DFT results

Within HSE06, Gd₃ScO (Pm-3m) ((001)-plane biaxial strain: +2.4%, cell clamped out of plane) (remark: not the ground state) is found to have a magnetic moment of 4.96 μB per atom.

hexagonal tricobalt nitride (ε_biax = -2.25% in the (11-20) plane) was studied in PBEsol+SOC, where its magnetic moment equals 0.58 μB per atom.

tetrataenite (NiFe) (ε_biax = +1% in the (110) plane) was studied in LAK, where its magnetic moment equals 1.82 μB per atom. When unstrained Fe0.5Ni0.5 (alloy, Fm-3m) is measured, the saturation moment per atom is 1.69 μB (experimental value quoted from Swartzendruber et al.).

RhCu (Pm-3m) was studied in PBEsol, where its magnetic moment equals 0.43 μB per atom.

VCrO₂ (R-3m) (at the lattice parameters of VMoO₂) was studied in PBEsol+SOC, where its magnetic moment equals 0.75 μB per atom.

Within HSE03, CrSeTe (P3m1) is found to have a magnetic moment of 0.82 μB per atom.

Within r2SCAN, Mn₂BiSe (C2/m) is found to have a magnetic moment of 2.25 μB per atom.

Within HSE06, GdTeSe₂O (P4/nmm) is found to have a magnetic moment of 1.40 μB per atom.

Within PBEsol, TiNbMn₄ (F-43m) is found to have a magnetic moment of 0.35 μB per atom.

Within PBEsol+SOC, Ni₅Cu (P4/mmm) is found to have a magnetic moment of 0.45 μB per atom.

Within r2SCAN+rVV10, Fe2CoPtNi2 (P4mm) (-1.6% biaxial strain in the (110) plane) is found to have a magnetic moment of 1.59 μB per atom.

Within LDA, TiSTe (P-6m2) (at 4.5 GPa) is found to have a magnetic moment of 0.00 μB per atom.

Within optB88-vdW+SOC, La₂CoNiO₆ (R-3) is found to have a magnetic moment of 0.22 μB per atom.

ZrVBr₆ (P-31m) (at 3 GPa) was studied in PBEsol+SOC, where its magnetic moment equals 0.00 μB per atom.

Within r2SCAN+rVV10, Fe2BiSbO8 (Immm) (+2.4% uniaxial strain along [100], other dimensions held) is found to have a magnetic moment of 0.00 μB per atom.

GdIr₂Ga₂ (I4/mmm) ([001] axis strained uniaxially by +2%) was studied in HSE06, where its magnetic moment equals 1.44 μB per atom.

MnPd2In (Fm-3m) was studied in LDA (VWN), where its magnetic moment equals 1.04 μB per atom.

Within r2SCAN+SOC, CoAlGe (P4/nmm) (ε_biax = +2% in the (110) plane) is found to have a magnetic moment of 0.20 μB per atom.

Within HSE06, Hf₃FeRh₂ (P4/mmm) (remark: doubtful: the cell isn't fully relaxed) is found to have a magnetic moment of 0.30 μB per atom.

Sr₂RuHgO₆ (C2/m) was studied in WC, where its magnetic moment equals 0.20 μB per atom.

Gd₂Si₂O₇ (gadolinium disilicate) (C2/m) (ε_biax = -0.75% in the (100) plane) was studied in r2SCAN, where its magnetic moment equals 1.27 μB per atom.

Sr₂Cr₃As₂O₂ (I-4m2) (at 8 GPa) was studied in r2SCAN, where its magnetic moment equals 0.34 μB per atom.

Within LDA (VWN), BaFeAsO₆ (P312) (at the lattice parameters of BaRuAsO₆) is found to have a magnetic moment of 0.33 μB per atom.

NaMoCl₆ (R-3) was studied in PBEsol, where its magnetic moment equals 0.12 μB per atom.

Gd₃CuAg₂O₆ (C2/m) was studied in r2SCAN, where its magnetic moment equals 1.75 μB per atom.

Within optB86b-vdW, CmPd₂ (Fd-3m) (remark: not the ground state) is found to have a magnetic moment of 2.34 μB per atom.

Within LDA, CoPdNi4 (P2/m) is found to have a magnetic moment of 0.75 μB per atom.

Within RS-DDH, BaNiZnBr6 (P312) is found to have a magnetic moment of 0.22 μB per atom.

Within PBEsol, HfVP (P-62m) is found to have a magnetic moment of 0.25 μB per atom.

Ca₂Rh₃Co (R-3m) was studied in PBEsol, where its magnetic moment equals 0.26 μB per atom.

MnRu₂As (Fm-3m) was studied in LDA, where its magnetic moment equals 0.97 μB per atom.

MnCr₂S₄ (manganese thiochromite) (P-1) was studied in PBEsol, where its magnetic moment equals 0.00 μB per atom. Measurements on MnCr2S4 (spinel, Fd-3m) find a saturation moment per atom of 0.171 μB (1.5 K, extrapolated to zero field, magnetization).